Calculated properties

Within VASP (PBEsol with hybrid band edges), GeO2, doped with 10^16 cm⁻³ Ga, grown at 1300 °C with anion share 1 is found to have an E_A − E_V of 0.178 eV. tetragonal sodium alanate was studied in r²SCAN, where its V/N equals 11.3 Å^3/atom. Experiment gives NaAlH4 (I41/a) a volume of 11.92 Å³/atom (diffraction). HoNi4As2 [P4_2/mnm] was studied in r²SCAN, where its V/N equals 13.7 Å^3/atom. Within r²SCAN, NaLiMoO4 [R-3] is found to have a net magnetization of 0.00 μ_B/atom. Within r2SCAN+rVV10, CuThNSe [P4/nmm] is found to have a V/N of 17.8 Å^3/atom. RaBaPt2P2 [P2_1] was studied in r²SCAN, where its formation energy from the elements equals -1.19 eV atom⁻¹. HfNF [Fddd] was studied in HSE06, where its computed direct gap E_g^dir equals 4.29 eV. Within HSE06, rock-salt thallium bromide is found to have a computed direct gap E_g^dir of 2.87 eV and a computed band-gap energy (incl. SOC) of 2.62 eV. In experiments on TlBr (CsCl type, Pm-3m), the band gap is 2.7 eV (approximate). In experiments on TlBr (Pm-3m), the smallest direct gap is 3.02 eV.